Calculated properties

Stillinger-Weber (force field) run on CdHgZn2Se4 in P3m1, 1 + 1 superlattice finished: cell volume per atom = 25.2 Å³/atom
PET-OMAD-S (machine-learned potential) run on chalcopyrite AgAlSe2 in No. 122 finished: cell volume per atom = 24.1 Å³/atom; vs experiment: volume = 23.83 Å³/atom (diffraction)
PET-OMat-S (machine-learned potential) run on MgCd2ZnTe4 in No. 8 finished: Voigt–Reuss–Hill shear modulus = 14.22 GPa, E_VRH = 37.69 GPa, Poisson's ratio νH in the Hill approximation = 0.326, polycrystalline longitudinal elastic wave velocity vl = 3.310 km s⁻¹, transverse sound velocity vt of the polycrystalline aggregate = 1.683 km s⁻¹, θD from elastic constants = 173.2 K
DFT-PBEsol run on Ca4AsPO in No. 107, 3/3 SL finished: formation energy per atom = -1.74 eV atom⁻¹
optB86b-vdW run on Ti2CoRuPt2Cu2 in No. 47, 1/1 SL (remark: doubtful: it includes the strain energy of another functional's geometry) finished: formation energy per atom = -0.50 eV atom⁻¹
DFT-r2SCAN run on ZnSnSbAs in I212121, 1 + 1 superlattice finished: average distance from As to its 4 nearest neighbors = 2.581 Å
DFT (LDA) run on TaWN2 in P3m1 finished: cell volume per atom = 12.1 Å³/atom
rev-vdW-DF2 run on SnGe3Te2Se2 in No. 6 finished: electron effective mass m* = 0.19 mₑ
DFT-HSE06 run on InSe, sheet, two monolayers stacked with a 180° twist, selenium above indium finished: ionization potential (IP) = 6.08 eV
DFT-r2SCAN run on CsKNa2Au4 in Pmmm, 1 + 1 superlattice finished: formation energy per atom = -0.28 eV atom⁻¹
rev-vdW-DF2 run on Bi2SeTe2, sheet, bilayer, parallel stacking, Te over Te (remark: doubtful) finished: electron affinity χ = 5.35 eV
DFT-PBEsol run on Sr2Ca2As2O in No. 35, 2/2 SL finished: cell volume per atom = 24.6 Å³/atom
rev-vdW-DF2 run on PdBrCl in P2/c, 2 + 2 superlattice finished: average distance from Br to its 2 nearest neighbors = 2.458 Å, average distance from Cl to its 2 nearest neighbors = 2.332 Å
PET-OMat-S (machine-learned potential) run on LaYGe4 in No. 191, 2/2 SL finished: cell volume per atom = 23.1 Å³/atom
PBE+D3(BJ) run on zincblende AlP finished: cell volume per atom = 20.3 Å³/atom
WC run on Li2FeO2 in No. 164 finished: density of states within about 0.4 eV of the Fermi energy = 0.335 states/eV per atom, spin polarization near the Fermi level = -99.98 %, largest single-site spin moment (m_max) = 3.527 μ_B
PBE+D3(BJ) run on HfSnS3Se in P3m1 finished: crystal density = 5.707 g/cm3, average distance from each atom to its closest neighbor = 2.580 Å, lattice constant a = 3.663 Å, unit cell dimension c = 11.83 Å, average distance from Hf to its 6 nearest neighbors = 2.602 Å
PET-OMat-S (machine-learned potential) run on GeSi2 in No. 141 finished: K0 = 76 GPa
PET-OMat-S (machine-learned potential) run on Ti2NbVCr2N6 in No. 156, 1/1 SL finished: K0 = 255 GPa
PW91 run on In2MnNi in No. 123 finished: density of states within about 0.4 eV of the Fermi energy = 0.580 states/eV per atom, spin polarization near the Fermi level = -19.26 %, largest single-site spin moment (m_max) = 3.328 μ_B
DFT-PBE run on Fe2Co2N in No. 123 finished: net spin moment = 1.57 μ_B/atom
DFT-r2SCAN run on AlInB2Sb4 in No. 115, 2/2 SL finished: crystal density = 5.445 g/cm3, average distance from each atom to its closest neighbor = 2.458 Å, lattice constant a = 4.051 Å, unit cell dimension c = 24.17 Å, average distance from In to its 4 nearest neighbors = 2.757 Å, average distance from Al to its 4 nearest neighbors = 2.623 Å
DFT-PBE run on FeCoB2 in No. 31 finished: density of states within about 0.4 eV of the Fermi energy = 0.674 states/eV per atom, spin polarization near the Fermi level = -48.19 %, largest single-site spin moment (m_max) = 1.253 μ_B
WC run on MoW3 in No. 166 finished: density of states within about 0.4 eV of the Fermi energy = 0.518 states/eV per atom